CSe$_2$Ta$_2$ (No. 164) / r2SCAN+rVV10 / average volume per atom 17.3 Å^3/atom
hypochlorous acid (No. 19) / r2SCAN+rVV10 / average volume per atom 18.4 Å^3/atom
Fe$_3$LaO$_9$Sr$_2$ (No. 164) / r2SCAN+U / average volume per atom 11.6 Å^3/atom
Be$_2$N$_2$Ra (No. 140) / HSE06 / average volume per atom 14.1 Å^3/atom
Cl$_2$N$_2$V (No. 71) / r2SCAN+rVV10 / average volume per atom 18.7 Å^3/atom
K7As3 (P-6m2) / HSE06 / average volume per atom 35.5 Å^3/atom
diaspore-type cobalt fluoride hydroxide / r2SCAN+U+rVV10 / average volume per atom 9.3 Å^3/atom
silver tetrafluoroaurate (No. 127) / rev-vdW-DF2 / average volume per atom 15.1 Å^3/atom; vs expt.: AgAuF4 (I4/mcm): volume = 15.12 Å³/atom (diffraction)
PSr (No. 189) / r2SCAN / average volume per atom 28.5 Å^3/atom; vs expt.: volume = 28.14 Å³/atom (diffraction)
tetragonal Au2HoSi2 (I4/mmm) / r2SCAN / average volume per atom 18.2 Å^3/atom
C$_4$MoV$_3$ (No. 221) / PBE / average volume per atom 9.4 Å^3/atom
rhombohedral ordered Rb0.5K0.5Cl (No. 166) / r2SCAN+rVV10 / average volume per atom 32.6 Å^3/atom
Au$_2$BaO$_4$ (No. 88) / r2SCAN / average volume per atom 15.4 Å^3/atom; vs expt.: volume = 15.14 Å³/atom (diffraction)
Cl$_3$P$_2$SbSe$_3$ (No. 157) / r2SCAN+rVV10 / average volume per atom 29.9 Å^3/atom
Rb2FePd2Se4 (Fmmm) / r2SCAN+rVV10 / average volume per atom 26.1 Å^3/atom
Cd$_2$Rh$_2$Tl (No. 123) / r2SCAN / average volume per atom 19.5 Å^3/atom
FeNa$_5$O$_3$ (No. 36) / r2SCAN / average volume per atom 15.0 Å^3/atom
S$_2$Se$_9$Y$_6$ (No. 6) / r2SCAN / average volume per atom 23.3 Å^3/atom
IrPtSbTe$_2$ (No. 33) / r2SCAN+rVV10 / average volume per atom 22.6 Å^3/atom
KIn3S4 (Cm) / r2SCAN+rVV10 / average volume per atom 27.8 Å^3/atom
CeMg$_8$Zr (No. 187) / PBE / average volume per atom 23.2 Å^3/atom
rhombohedral RaBaPbTeO6 (No. 146) / HSE06 / average volume per atom 17.3 Å^3/atom
Fe$_4$P$_{12}$Ti (No. 204) / r2SCAN / average volume per atom 13.5 Å^3/atom
Mn3SnB (Pm-3m) / r2SCAN / average volume per atom 14.5 Å^3/atom
K$_2$O$_3$Pd (No. 12) / PBE / average volume per atom 14.6 Å^3/atom
Ru$_2$Si$_4$U$_3$ (No. 189) / r2SCAN / average volume per atom 18.5 Å^3/atom
tetragonal AlAs2CsZn (I-4m2) / r2SCAN+rVV10 / average volume per atom 25.6 Å^3/atom
KO$_6$Ti$_2$Y (No. 26) / r2SCAN+U / average volume per atom 11.6 Å^3/atom
BC$_5$La (No. 38) / r2SCAN / average volume per atom 11.0 Å^3/atom
zinc chromate(VI) (No. 227) / r2SCAN / average volume per atom 11.8 Å^3/atom
Cs4CrP2Cl2 (C2/m) / r2SCAN+rVV10 / average volume per atom 36.3 Å^3/atom
Cl$_6$GdLiRb$_2$ (No. 225) / r2SCAN / average volume per atom 28.1 Å^3/atom